Computed values

rock-salt HfC in Fm-3m, No. 225 was studied in r2SCAN, where its near-Fermi-level density of states (DOS, window half-width ≈ 0.2 eV) equals 0.117 states/eV per atom, its Voigt–Reuss–Hill shear modulus equals 199.4 GPa, its E_VRH equals 473.8 GPa, its C11 equals 536.7 GPa, its C12 equals 111.6 GPa and its C44 equals 191.0 GPa. Experiment gives it a shear modulus of 179 GPa (rock salt), a Young's modulus of 460 GPa, a C11 of 500 GPa, a C12 of 114 GPa (B1 NaCl, 298 K) and a C44 of 180 GPa.

Within evGW0@r²SCAN, GaN (gallium nitride) (ε_[11-20] = +2.4%, uniaxial) (remark: doubtful: the result may have an error that comes from the set-up or the analysis) is found to have a computed direct gap Eg,dir of 3.231 eV. When unstrained GaN (hexagonal, P63mc) is measured, the band gap is 3.44 eV (298 K).

Within HSE06, Y3GaAlN5 in R3m is found to have a computed E_gap of 2.54 eV.

Within PBEsol, ZrRu2In intermetallic in Fm-3m, No. 225 is found to have a frequency of the lowest Γ-point optical mode (negative values denote imaginary frequencies) of 150.7 cm⁻¹ and an electronic mean free path at T = 300 K of 4.197 nm.

Within PBEsol, TaWIr6 intermetallic in P4/mmm, No. 123 is found to have a volume of 14.5 A^3/atom.

ZnGaAlSeTe3 in P1 was studied in HSE06, where its frequency of the lowest Γ-point optical mode (negative values denote imaginary frequencies) equals 64.25 cm⁻¹.

Al3Ga5Sb2As6 in Amm2, No. 38 was studied in PBEsol, where its computed E_gap equals 0.43 eV.

Within r2SCAN, VNi2Al intermetallic in Fm-3m, No. 225 is found to have a volume of 11.9 A^3/atom.